How well do first-principles methods describe ZrNi2 (Fd-3m)?

Lattice constant a: calculated: GGA-PBEsol 6.873 Å; GGA-PBE 6.97 Å; r²SCAN 6.915 Å | experiment: 6.902 Å (C15, X-ray diffraction); 6.925 Å (MgCu2 type (C15))
Volume: calculated: EAM (force field) 13.41 Å³/atom; HSE 13.77 Å³/atom; rSCAN 13.72 Å³/atom; TM 13.66 Å³/atom; vdW-DF-cx 13.46 Å³/atom; MACE-MPA-0 (machine-learned potential) 13.99 Å³/atom; HSE12s 13.72 Å³/atom; PET-OMat-S (machine-learned potential) 13.96 Å³/atom; r²SCAN 13.77 Å³/atom; RPBE 14.51 Å³/atom; r2SCAN+rVV10 13.64 Å³/atom; SevenNet-0 (machine-learned potential) 14.09 Å³/atom; GGA-PBEsol 13.53 Å³/atom; GGA-PBE 14.11 Å³/atom | experiment: 13.84 Å³/atom (diffraction); 13.78 Å³/atom (diffraction)